First-principles data

- LaNiO2 (R-3m): HSE06 maximum local spin moment 0.914 Bohr magnetons
- C8H12Cl4N4O2V2 (P-1), pressurized to 0.5 GPa: SCAN+rVV10 maximum local spin moment 1.007 Bohr magnetons
- GdAgSe2 (I4_1md), pressurized to 6 GPa: PBEsol+SOC maximum local spin moment 6.685 Bohr magnetons, maximum absolute local orbital moment 0.072 Bohr magnetons
- LaNi2S4 (I4_1/a): rMS-RPBEl maximum local spin moment 0.460 Bohr magnetons
- Ti4TaCrC4 (P3m1): HSE06 (remark: doubtful) maximum local spin moment 2.555 Bohr magnetons
- matlockite-type GdOCl, uniaxial ε_[001] = +3%, ε_⊥ = 0: optB86b-vdW+U+SOC maximum local spin moment 6.803 Bohr magnetons, maximum absolute local orbital moment 0.009 Bohr magnetons
- NiTiO3 (R32), R32 atomic arrangement with 75% mixed pairs: HSE06 maximum local spin moment 1.705 Bohr magnetons; vs measured: NiTiO3 (R-3): ordered moment 2.25 μB (powder, for Ni, neutron diffraction)
- SrCu3Ge4O12 (Im-3), +1% biaxial strain in the (001) plane: PBEsol maximum local spin moment 0.609 Bohr magnetons, elastic strain energy 2.314 meV atom⁻¹, ⟨σ_∥⟩ (tension positive) 4.277 GPa